## orthorhombic CaHN (Pnma, #62), at the lattice parameters of SrHN
SCAN+rVV10 results
theoretical Eg (direct): 2.290 eV

## monoclinic NbO7Sr2Ta (Cm, #8), -1.5% equibiaxial strain in (001)
HSE06 results
theoretical Eg (direct): 5.957 eV

## Pb2ClF5 (I4mm)
GW (G0W0@r2SCAN) results
theoretical Eg (direct): 4.606 eV

## orthorhombic CsF7LuY (Amm2, #38), at the lattice parameters of CsLuScF7
SOGGA results
theoretical Eg (direct): 6.209 eV

## hexagonal ordered Si0.5Sn0.5 (P63mc, #186), (0001) biaxial strain, ε∥ = -1.5%, ε⊥ = 0
DSH results
theoretical Eg (direct): 1.129 eV

## β-Mg2O7V2, +1.6% strain applied along the [100] axis
r2SCAN+rVV10 results
theoretical Eg (direct): 3.062 eV

## tetragonal ordered Mg0.5Zn0.5S (I-42d, #122), +1% strain applied along the [110] axis
LDA results
theoretical Eg (direct): 2.445 eV

## orthorhombic GaN3Sc2 (Pmmm, #47)
HSE06 results
theoretical Eg (direct): 1.679 eV

## monoclinic GaNa3O8P2 (C2/m, #12)
r2SCANh results
theoretical Eg (direct): 6.200 eV

## rhombohedral AgBrO2Sr2 (R-3m, #166)
HSE06 results
theoretical Eg (direct): 4.404 eV

## ZrSn2S3Se3 (P3m1), +0.75% uniaxial strain along [11-20]
GW (G0W0@r2SCAN) results
theoretical Eg (direct): 2.133 eV

## tetragonal GeO4Zr (I41/a, #88), +1.6% equibiaxial strain in (100)
DD-RSH-CAM results
theoretical Eg (direct): 7.343 eV

## rhombohedral CdPb3S3Se (R3m, #160)
HSE06 results
theoretical Eg (direct): 1.924 eV
harmonic mean of the directional hole effective masses: 0.704 mₑ

## tetragonal BaFLaS2 (P4/nmm, #129), -0.5% equibiaxial strain in (100)
revPBE0 results
theoretical Eg (direct): 2.150 eV
total energy per atom referenced to zero strain: 0.407 meV/atom
average of the two in-plane principal stresses (tension taken as positive): -0.490 GPa

## monoclinic K2Li2O4Th (C2/m, #12), -0.75% equibiaxial strain in (001)
M08-SO results
theoretical Eg (direct): 6.736 eV

## trigonal BGaP2 (P3m1, #156), +2% strain along [1-100], no Poisson relaxation
M06-SX results
theoretical Eg (direct): 1.694 eV

## monoclinic F6SrZn2 (C2/m, #12), (001) biaxial strain, ε∥ = +2.4%, ε⊥ = 0
DD-r2SCANH results
theoretical Eg (direct): 10.89 eV

## rhombohedral BaBiO3, +1.6% strain applied along the [0001] axis
M06-SX results
theoretical Eg (direct): 2.566 eV
total energy per atom referenced to zero strain: 1.610 meV/atom
uniaxial tensile stress (negative in compression): 2.081 GPa

## orthorhombic AuBiNaRb (Ama2, #40)
PBE0 results
theoretical Eg (direct): 1.728 eV

## orthorhombic Mg5S3SeTe (Imm2, #44), under +2.25% shear between [100] and [010]
r2SCAN results
theoretical Eg (direct): 2.520 eV

## cubic HHfN (F-43m, #216)
HSE06 results
theoretical Eg (direct): 3.307 eV

## CuCNS (P63mc), +1% biaxial strain in the (10-10) plane
SCAN0 results
theoretical Eg (direct): 4.500 eV
observed: CuCNS (rhombohedral beta-CuCNS, R3m): smallest direct gap 3.84 eV (film, UV-vis absorption)

## scheelite-type O4VY
RS-DDH results
theoretical Eg (direct): 4.667 eV
observed: O4VY (I41/amd): band gap 3.5 eV (host of activated phosphor)

## tetragonal NbO6Pb2Sc (P4/mmm, #123)
r2SCAN results
theoretical Eg (direct): 1.781 eV
observed: NbO6Pb2Sc (alloy, Pm-3m): band gap 3.2 eV (optical absorption edge)

## MgAl2GeN4 (I-42m)
MN15 results
theoretical Eg (direct): 6.152 eV

## trigonal BaIn4O8Sr (P-31m, #162)
RS-DDH results
theoretical Eg (direct): 3.633 eV

## pseudocubic P4Si3 (P-43m, #215), +1.5% equibiaxial strain in (110)
LMBJ results
theoretical Eg (direct): 0.858 eV

## monoclinic MgN2Si (Cm, #8)
HSE06 results
theoretical Eg (direct): 3.814 eV
observed: MgN2Si (Pna21): smallest direct gap 6.35 eV (film, optical transmittance)

## orthorhombic K2Li2Te4Ti (C222, #21)
HLE17 results
theoretical Eg (direct): 1.298 eV

## cubic CaO3Si perovskite
HSE06 results
theoretical Eg (direct): 6.982 eV

## calcium ferrite-type In2O4Sr, +2.4% strain applied along the [001] axis
DD-r2SCANH results
theoretical Eg (direct): 4.482 eV
observed: unstrained In2O4Sr (tunnel structure, Pnma): band gap 3.6 eV

## Cu2GeS2Te (Imm2)
HSE06 results
theoretical Eg (direct): 1.290 eV
harmonic mean of the directional hole effective masses: 0.310 mₑ